First-principles data

tetragonal SrC2, -4.5% biaxial strain in the (001) plane by DFT (r2SCAN) → volume 17.6 Å^3/atom [lab value: unstrained SrC2 (I4/mmm): volume = 19.09 Å³/atom (diffraction)]
Ga3BNSb3 [Amm2] by optB86b-vdW → calculated band gap 0.00 eV
ordered Na0.5Li0.5TaS2 [P-3m1] by DFT (PBEsol) → direction-averaged hole mass mh (harmonic mean) 0.610 m_e, Voigt–Reuss–Hill shear modulus 59.96 GPa, Young's modulus (Voigt–Reuss–Hill average) 147.0 GPa, elastic tensor component C11 200.1 GPa, elastic tensor component C12 52.32 GPa
BaPdSi2 [R-3m] by M06-SX → DOS within ~0.2 eV of EF 0.255 states/eV per atom, average vF 8.064 10⁵ m/s
TaW2Mo [Immm], at 16 GPa by PET-OMAD-S (machine-learned potential) → volume 15.1 Å^3/atom
MnInNO [Pmc2_1] by TASK (remark: not the ground state) → calculated band gap 0.00 eV
TaV2C2 [R-3m] by TM → calculated band gap 0.00 eV
Sr2RuZnO6 [C2/m] by hybrid DFT (HSE06) (remark: doubtful) → calculated band gap 0.68 eV
ordered Zr0.75Hf0.25N [Pmm2] by DFT (r2SCAN) → calculated density 8.831 g/cm³, mean NN distance 2.278 angstrom, length of lattice vector a 3.175 angstrom, unit cell dimension b 5.471 angstrom, c-axis length 5.501 angstrom, average distance from the Hf site to its 6 nearest neighbors 2.271 angstrom
chalcopyrite ZnSiAs2 [I-42d], at 0.5 GPa by DD-RSH-CAM → calculated Eg (direct) 1.772 eV [lab value: ZnSiAs2 (I-42d) at ambient pressure: smallest direct gap = 2.12 eV (300 K, reflectance spectra)]
HfSn3S6Se2 [R-3m] by PET-MAD-S 1.6 (machine-learned potential) → Voigt–Reuss–Hill shear modulus 26.09 GPa, Young's modulus (Voigt–Reuss–Hill average) 65.20 GPa, elastic tensor component C11 80.33 GPa, elastic tensor component C12 26.06 GPa, elastic tensor component C13 22.12 GPa, elastic tensor component C33 89.09 GPa
MgVPd2 [P4/mmm] by DFT (PBEsol) → elastic tensor component C33 209.8 GPa, elastic tensor component C44 94.25 GPa, directionally averaged bare plasma frequency 4.819 eV, unscreened plasma energy in the basal plane 4.870 eV, ħω_p,c 4.716 eV, (ρλ)_avg over directions 10.22 10⁻¹⁶ Ω m²
CaAg2 [Imma], -3% biaxial strain in the (010) plane by DFT (r2SCAN) → lowest zone-centre optic mode frequency (negative when imaginary) 48.89 cm-1
Cu5In [P-6m2] by r²SCAN+SOC → enthalpy of formation 0.22 eV/atom
SmNi2P2 [Fmmm], +1% biaxial strain in the (001) plane by MS0 (remark: doubtful: the run may have ended in a false, metastable or unconverged electronic or spin state) → max. atomic spin moment ms 2.903 μ_B
Au10CoNi [I4/mmm] by PET-OMat-S (machine-learned potential) (remark: not the ground state) → compression modulus 136 GPa